Calculated properties

Compound	Symmetry	Case	Functional	Remark	top zone-centre optical mode [cm-1]	experiment
B2CoNi	#38	-	HSE	without LO-TO splitting	766	-
α-titanium	#194	uniaxial strain ∥ [11-20]: +1%, transverse dimensions constant	r²SCAN	without LO-TO splitting	166	-
BrGaI2	#2	-	DFT-LDA	without LO-TO splitting	291	-
selenium	#12	-	PET-OMat-S+D3(BJ) (machine-learned potential)	without LO-TO splitting	364	Se (trigonal, P3121): highest zone-centre phonon 233 cm⁻¹ (vibrational spectroscopy)
BiTe2	#12	-	DFT-LDA	without LO-TO splitting	137	-
Br6KSr2Tl	#146	-	PET-MAD-S 1.6 (machine-learned potential)	without LO-TO splitting	150	-
CaO6Pb2Pt	#65	uniaxial strain ∥ [100]: +4.5%, transverse dimensions constant	HSE	without LO-TO splitting	615	-
orthorhombic CuO2Sr	-	-	GGA-PBEsol	without LO-TO splitting	577	highest zone-centre phonon 580 cm⁻¹ (single crystal, polarized far-infrared reflectivity fit)
L12 TiPd3	Pm-3m	-	PET-OMat-S (machine-learned potential)	without LO-TO splitting	205	-
Sr2MgIn3	Cm	-	MACE-MPA-0 (machine-learned potential)	without LO-TO splitting	205	-
Co6NbTa	#225	-	GGA-PBEsol	without LO-TO splitting	286	-
AgCuSb	#129	-	PET-OMat-S (machine-learned potential)	without LO-TO splitting	176	-